| crystal | space group | system | functional | result | measured |
|---|---|---|---|---|---|
| Fe₃CoPtNi | P4mm | - | GGA-PBEsol | lattice constant a 2.971 Å; lattice constant c 8.056 Å; density 11.22 g/cm³; mean distance to the nearest neighbour 2.455 Å | - |
| Ru₃RhCo₂Al₆ | Cmmm | (001) biaxial strain, ε = +1.6% | r²SCAN | lattice constant a 5.936 Å; lattice constant b 17.79 Å; lattice constant c 2.934 Å; density 7.351 g/cm³; mean distance to the nearest neighbour 2.540 Å; shortest distance from Co to its first shell of neighbours 2.522 Å | - |
| Rb₂WCl₆ | Fm3̄m | under 1 GPa | GGA-PBE | lattice constant a 9.958 Å; density 3.817 g/cm³; mean distance to the nearest neighbour 2.634 Å; shortest distance from Cl to its first shell of neighbours 2.381 Å; longest distance from Cl to its first shell of neighbours 2.381 Å; change in volume -6.945 % | Rb2WCl6 (Fm-3m) at ambient pressure: a = 9.957 Å (293 K, diffraction) |
| TaMo₃S₈ | P6̄m2 | - | rev-vdW-DF2 | lattice constant a 3.208 Å; lattice constant c 24.54 Å; density 5.507 g/cm³; mean distance to the nearest neighbour 2.426 Å | - |
| HfV₂O₆ | C222 | non-spin-polarized | GGA-PBE | lattice constant a 5.601 Å; lattice constant b 10.34 Å; lattice constant c 6.398 Å; density 3.374 g/cm³; mean distance to the nearest neighbour 1.796 Å | - |
| VW₂CN₂ | P3m1 | - | GGA-PBEsol | lattice constant a 2.843 Å; lattice constant c 8.294 Å; density 13.12 g/cm³; mean distance to the nearest neighbour 2.133 Å | - |
| TaWMo₂P₄ | Pmm2 | (001) biaxial strain, ε = -1.6% | r²SCAN | lattice constant a 3.159 Å; lattice constant b 3.201 Å; lattice constant c 11.47 Å; density 9.738 g/cm³; mean distance to the nearest neighbour 2.449 Å; shortest distance from Mo to its first shell of neighbours 2.429 Å | - |
| Ge₂SbGaTe₅ | P3m1 | (0001) biaxial strain, ε = -1.2% | rev-vdW-DF2 | lattice constant a 4.145 Å; lattice constant c 16.99 Å; density 6.404 g/cm³; mean distance to the nearest neighbour 2.916 Å; shortest distance from Sb to its first shell of neighbours 2.994 Å; longest distance from Sb to its first shell of neighbours 3.174 Å | - |
| Al₂SeS | P6̄m2 | (0001) biaxial strain, ε = +0.75% | PBE+D3(BJ) | lattice constant a 3.663 Å; lattice constant c 15.92 Å; density 2.961 g/cm³; mean distance to the nearest neighbour 2.389 Å; shortest distance from Se to its first shell of neighbours 2.434 Å; longest distance from Se to its first shell of neighbours 2.434 Å | - |
| GeSiO₄ | P2₁ | ε_[100] = +1%, uniaxial | GGA-PBE | lattice constant a 5.130 Å; lattice constant b 5.115 Å; lattice constant c 7.137 Å; density 2.921 g/cm³; mean distance to the nearest neighbour 1.673 Å; shortest distance from O to its first shell of neighbours 1.624 Å | - |
| In₃GaN₄ | Cm | (100) biaxial strain, ε = +2.4% | GGA-PBEsol | lattice constant a 12.57 Å; lattice constant b 3.525 Å; lattice constant c 6.124 Å; density 6.575 g/cm³; mean distance to the nearest neighbour 2.068 Å; shortest distance from Ga to its first shell of neighbours 1.972 Å | - |
| Tb₅Ni₂Sb | I4/mcm | - | GGA-PBE | lattice constant a 7.688 Å; lattice constant c 13.31 Å | - |
| Ni₃Cu₃Sn₂ | R3m | under 5 GPa | GGA-PBEsol | lattice constant a 4.153 Å; lattice constant c 20.40 Å; density 9.875 g/cm³; mean distance to the nearest neighbour 2.533 Å; shortest distance from Ni to its first shell of neighbours 2.526 Å; longest distance from Ni to its first shell of neighbours 2.571 Å | - |
| In₂AlGaN₄ | Pm | - | GGA-PBE | lattice constant a 5.414 Å; lattice constant b 3.355 Å; lattice constant c 5.917 Å; density 5.908 g/cm³; mean distance to the nearest neighbour 1.982 Å; β of the conventional cell 90.23 ° | - |
| SnSiGe₂ | P3m1 | (0001) biaxial strain, ε = +1.5% | GGA-PBEsol | lattice constant a 4.162 Å; lattice constant c 20.27 Å; density 4.785 g/cm³; mean distance to the nearest neighbour 2.491 Å; shortest distance from Sn to its first shell of neighbours 2.592 Å; longest distance from Sn to its first shell of neighbours 2.657 Å | - |
| HfSnO₄ | Pmn2₁ | under 20 GPa | GGA-PBE | lattice constant a 3.168 Å; lattice constant b 9.472 Å; lattice constant c 4.604 Å; density 8.682 g/cm³; mean distance to the nearest neighbour 2.024 Å | - |
| Ti₂VS₄Se₂ | P3m1 | (0001) biaxial strain, ε = -1% | PBE+D3(BJ) | lattice constant a 3.313 Å; lattice constant c 17.10 Å; density 4.420 g/cm³; mean distance to the nearest neighbour 2.410 Å; shortest distance from V to its first shell of neighbours 2.369 Å; longest distance from V to its first shell of neighbours 2.371 Å | - |
| InGaAsSb | R3m | - | GGA-PBE | lattice constant a 4.387 Å; lattice constant c 21.48 Å; density 5.306 g/cm³; mean distance to the nearest neighbour 2.590 Å | - |
| SnZnO₂ | P4mm | under 4 GPa | rev-vdW-DF2 | lattice constant a 3.861 Å; lattice constant c 15.59 Å; density 6.175 g/cm³; mean distance to the nearest neighbour 2.091 Å | - |
| TaVAsP | Imm2 | - | GGA-PBE | lattice constant a 3.306 Å; lattice constant b 3.349 Å; lattice constant c 11.33 Å; density 8.946 g/cm³; mean distance to the nearest neighbour 2.497 Å | - |
| Ga4Sn3Pb | I-42m | at 0.5 GPa | GGA-PBEsol | lattice constant a 7.738 Å; lattice constant c 6.143 Å; density 7.605 g/cm³; mean distance to the nearest neighbour 2.820 Å; shortest distance from Sn to its first shell of neighbours 2.795 Å; longest distance from Sn to its first shell of neighbours 3.071 Å | - |
| PtPd₂NiSi₄ | Pm | ε_[010] = +3%, uniaxial | GGA-PBEsol | lattice constant a 5.409 Å; lattice constant b 3.577 Å; lattice constant c 5.819 Å; density 8.539 g/cm³; mean distance to the nearest neighbour 2.374 Å; shortest distance from Pt to its first shell of neighbours 2.355 Å | - |
| MgCu₂SiO₄ | P3̄m1 | under 2 GPa | GGA-PBE | lattice constant a 2.936 Å; lattice constant c 11.63 Å; density 4.655 g/cm³; mean distance to the nearest neighbour 1.854 Å; shortest distance from Mg to its first shell of neighbours 2.028 Å; longest distance from Mg to its first shell of neighbours 2.028 Å | - |
| Ti₃VO₈ | Cm | (001) biaxial strain, ε = +1% | GGA-PBEsol | lattice constant a 12.21 Å; lattice constant b 3.751 Å; lattice constant c 6.459 Å; density 3.791 g/cm³; mean distance to the nearest neighbour 1.844 Å; shortest distance from V to its first shell of neighbours 1.795 Å | - |
| AlBN₂ | Cm | ε_[010] = +1.5%, uniaxial | GGA-PBEsol | lattice constant a 11.25 Å; lattice constant b 2.707 Å; lattice constant c 4.889 Å; density 3.132 g/cm³; mean distance to the nearest neighbour 1.592 Å; shortest distance from Al to its first shell of neighbours 1.859 Å | - |
| WMoS₃Se | P3m1 | (0001) biaxial strain, ε = -1% | PBE+D3(BJ) | lattice constant a 3.148 Å; lattice constant c 24.62 Å; density 7.153 g/cm³; mean distance to the nearest neighbour 2.429 Å; shortest distance from W to its first shell of neighbours 2.406 Å; longest distance from W to its first shell of neighbours 2.407 Å | - |
| Cd5ZnP2BiAs | Amm2 | +3% biaxial strain in the (001) plane | GGA-PBEsol | lattice constant a 6.913 Å; lattice constant b 8.855 Å; lattice constant c 8.360 Å; density 6.317 g/cm³; mean distance to the nearest neighbour 2.520 Å; shortest distance from Cd to its first shell of neighbours 2.540 Å | - |
| chromic fluoride | R3̄c | (0001) biaxial strain, ε = +1.2% | GGA-PBEsol | lattice constant a 4.993 Å; lattice constant c 13.10 Å; density 3.838 g/cm³; mean distance to the nearest neighbour 1.907 Å; shortest distance from F to its first shell of neighbours 1.907 Å; longest distance from F to its first shell of neighbours 1.907 Å | unstrained CrF3 (R-3c): density 3.8 g/cm³ (288 to 298 K); unstrained CrF3 (VF3 type, R-3c): a = 4.989, c = 13.219 Å |
| Ge₁₃Si | R3m | - | r²SCAN | lattice constant a 4.000 Å; lattice constant c 68.53 Å; density 5.101 g/cm³; mean distance to the nearest neighbour 2.443 Å; shortest distance from Si to its first shell of neighbours 2.402 Å; longest distance from Si to its first shell of neighbours 2.434 Å | - |
| ScTi₄TaGa₈ | C2/m | ε_[001] = -1%, uniaxial | GGA-PBE | lattice constant a 8.485 Å; lattice constant b 6.564 Å; lattice constant c 8.421 Å; density 7.014 g/cm³; mean distance to the nearest neighbour 2.638 Å; shortest distance from Ti to its first shell of neighbours 2.683 Å | - |
| Li₃Cr₃TiO₈ | C2/m | - | PBE+U | lattice constant a 10.23 Å; lattice constant b 5.938 Å; lattice constant c 5.987 Å; β of the conventional cell 124.9 ° | - |
| ZrTi₂N₃ | I4/mmm | (001) biaxial strain, ε = -2% | GGA-PBEsol | lattice constant a 3.016 Å; lattice constant c 13.12 Å; density 6.371 g/cm³; mean distance to the nearest neighbour 2.082 Å; shortest distance from Zr to its first shell of neighbours 2.133 Å; longest distance from Zr to its first shell of neighbours 2.227 Å | - |